First-principles data

| formula | space group | theory | remark | top optical phonon [cm⁻¹] | measured |
|---|---|---|---|---|---|
| wurtzite CdS | P6₃mc, no. 186 | DFT (PBE) | without LO-TO splitting | 280 | CdS (F-43m): highest zone-centre phonon = 246 cm⁻¹ (film, 4.1 nm, 100 K, in situ resonant Raman) |